{"formula": "Zr2CN", "sg": "P4/mmm", "xc": "DFT (PBEsol)", "average volume per atom [Å3/atom]": 12.3}
{"formula": "Ge3Si3N8", "sg": "R-3m", "xc": "PET-OMat-S (machine-learned potential)", "bulk modulus B0 [GPa]": 258}
{"formula": "Sn2STe", "sg": "Pm", "case": "+0.75% biaxial strain parallel to (010)", "xc": "PET-OMAD-S (machine-learned potential)", "average volume per atom [Å3/atom]": 29.3}
{"formula": "GaAl", "sg": "R-3m", "xc": "DFT (PBEsol)", "electronic DOS in a window of about ±0.2 eV centered on the Fermi energy [states/eV per atom]": 0.410, "Fermi velocity averaged over the Fermi surface [10⁵ m/s]": 14.07}
{"formula": "B2 RuTa", "sg": "Pm-3m", "xc": "optB88-vdW", "average volume per atom [Å3/atom]": 16.0, "experimental value": "volume = 16.19 Å³/atom (diffraction)"}
{"formula": "AuScSn2O6", "sg": "Pmm2", "case": "under 2.5 GPa pressure", "xc": "DFT (PBE)", "electron effective mass [m_e]": 0.27}
{"formula": "CoAsO3", "sg": "R3c", "xc": "DFT (PBEsol)", "average volume per atom [Å3/atom]": 10.4}
{"formula": "NbWS3Se", "sg": "P3m1", "xc": "rev-vdW-DF2", "average volume per atom [Å3/atom]": 19.2}